Calculated properties

Calculations on cubic potassium metaaluminate with r2SCAN yield a V/N of 16 Å³/atom. Measurements on KAlO2 (Pbca) find a volume of 14.35 Å³/atom (diffraction). Calculations on MnGa2Se3S in P1, No. 1 with r2SCAN yield an elastic stiffness C44 of 32.8 GPa, an elastic stiffness C55 of 32.9 GPa, an elastic stiffness C66 of 27.6 GPa, an elastic stiffness C14 of 1.1 GPa, an elastic stiffness C15 of -3.2 GPa and an elastic stiffness C16 of 3.5 GPa. Calculations on Ca2RhPt3Ga4 in P-4m2 with r2SCAN yield a CIE L* of 83, a CIELAB a* of -2, a yellowness (b*) of 6 and a metric chroma C*ab of 6. With r²SCAN+rVV10, we obtain for K2S in Fm-3m an elastic stiffness C11 of 36.0 GPa, an elastic stiffness C12 of 13.9 GPa and an elastic stiffness C44 of 9.0 GPa.